Compound & Symmetry & System & Functional & Remark & Result & measured \\
\hline
ilmenite-type MnNiO$_{3}$ & - & biaxially strained by -3% in the (0001) plane & ωB97X & - & theoretical bandgap energy 8.4 eV & MnNiO3 (rhombohedral, R-3): band gap 2.2 eV (nanostructure, UV-visible absorption) \\
ZrSiP2 & Pm & - & PET-OMAD-S (machine-learned potential) & - & G$_{H}$ 76.48 GPa; isotropic Young's modulus in the Voigt–Reuss–Hill (VRH) scheme 188.2 GPa; polycrystalline Poisson's ratio ν (Hill average) 0.230; longitudinal acoustic velocity (polycrystalline average) 6.908 km s⁻¹; transverse sound velocity v$_{t}$ of the polycrystalline aggregate 4.089 km s⁻¹; elastic Debye temperature θ$_{D}$ 530.2 K & - \\
Cd$_{2}$OTe & I$\bar{4}$2d, No. 122 & biaxially strained by +1.5% in the (001) plane & optB88-vdW & - & theoretical bandgap energy 0.0 eV & - \\
LaNi$_{2}$P$_{2}$ & I4/mmm, No. 139 & biaxially strained by +1% in the (001) plane & r²SCAN & - & unit-cell edge length a 4.031 angstrom; lattice parameter c 9.569 angstrom; theoretical density 6.798 g cm⁻³; average nearest-neighbour interatomic distance 2.466 angstrom; shortest center-to-vertex distance in the La coordination polyhedron 3.125 angstrom; longest center-to-vertex distance in the La coordination polyhedron 3.128 angstrom & unstrained LaNi2P2 (I4/mmm): a = 4.007, c = 9.632 Å (diffraction) \\
BaCu2GeS4 & P3121 & at 2 GPa & PET-OMat-S (machine-learned potential) & - & volume per atom 21 Å³/atom & BaCu2GeS4 (P31) at ambient pressure: volume 21.65 Å³/atom (diffraction) \\
Ru$_{3}$Mo$_{3}$Al$_{2}$ & R32, No. 155 & - & HSE06 & - & electronic DOS in a window of about ±0.2 eV centered on the Fermi energy 0.445 states/eV per atom; G$_{H}$ 100.7 GPa; isotropic Young's modulus in the Voigt–Reuss–Hill (VRH) scheme 266.9 GPa; elastic stiffness constant C$_{11}$ 380.3 GPa; elastic stiffness constant C$_{12}$ 194.2 GPa; elastic stiffness constant C$_{13}$ 191.4 GPa & - \\
WTiZrSnS$_{8}$ & P$\bar{1}$, No. 2 & - & PBEsol & doubtful: the cell and its end members may not have kept one structure & mixing energy relative to WTiSn$_{2}$S$_{8}$ and WTiZr$_{2}$S$_{8}$ in the C2/m structure -1.217 meV per atom & - \\
Al$_{3}$P$_{2}$As & I$\bar{4}$m2, No. 119 & +1.5% biaxial strain in (001), no Poisson relaxation & GFN1-xTB (tight binding) & without LO-TO splitting & highest phonon wavenumber at q = 0 (without LO–TO splitting) 388 cm-1 & - \\